{"formula": "HgC4F6", "sg": "P-1", "xc": "HSE06+D3", "average volume per atom [A^3/atom]": 15, "expt.": "volume = 13.73 Å³/atom (110 K, diffraction)"}
{"formula": "tetragonal Al2GeSe", "sg": "I-42d, tetragonal", "xc": "PBEsol, with HSE06's band energies", "hole momentum relaxation time [fs]": 20, "hole mobility μ_h along the tetragonal, trigonal or hexagonal c axis [cm² V⁻¹ s⁻¹]": 43, "hole mobility along the highest-mobility axis (full matrix elements) [cm² V⁻¹ s⁻¹]": 61, "abs(S) at n_h = 10¹⁸ cm⁻³ (same model) [μV K⁻¹]": 540, "hole density-of-states effective mass (HSE06 bands) [m₀]": 2.04, "μ_e ⊥ c (tetragonal, trigonal or hexagonal) [cm² V⁻¹ s⁻¹]": 260}
{"formula": "PbZrO4", "sg": "I41/a", "xc": "ensemble Monte Carlo (on r2SCAN's valleys corrected by HSE06)", "remark": "with imaginary phonons left out", "average electron velocity over the first 50 nm at 100 kV/cm [10⁷ cm/s]": 0.57, "v_drift (electrons, F = 100 kV/cm) [10⁷ cm/s]": 0.59}
{"formula": "B20 CoSi", "xc": "DFT-r2SCAN", "average volume per atom [A^3/atom]": 10}